At the rVV10 level, C6N4 in #14 shows a calculated minimum direct band gap of 2.038 eV.
According to PBE0, TlPbIBr2 in Cmc21 has a calculated minimum direct band gap of 3.951 eV.
In experiments on unstrained MgTe (zincblende, F-43m), the band gap is 3.4 eV (direct, low temperature). At the mBEEF level, NaCl-type MgTe (under uniaxial strain of -0.5% in the [001] direction) shows a calculated minimum direct band gap of 2.785 eV.
At the HLE17 level, Mg2HgS3 in #156 (constrained to the PbMg2S3 lattice) shows a calculated minimum direct band gap of 1.538 eV.
According to DFT-HSE06, Cd3SbI3 in #6 has a calculated minimum direct band gap of 1.463 eV.
In the lab, SnBr2 (Pnma) shows a band gap of 3.5 eV (single crystal, 300 K, optical absorption). At the r²SCAN+rVV10 level, SnBr2 in P42/mnm shows a calculated minimum direct band gap of 1.950 eV.
As measured, unstrained ZnTe (cubic, F-43m) has a band gap of 2.25 eV (300 K). At the DFT-r2SCAN level, ZnTe in P63mc (+1% biaxial strain in the (0001) plane) shows a calculated minimum direct band gap of 1.750 eV.
According to HSE06+D3(BJ), C12H12N2Te2 in P-1 (at 4 GPa) has a calculated minimum direct band gap of 1.870 eV and a hole effective mass mh* harmonically averaged over directions of 0.820 m_e.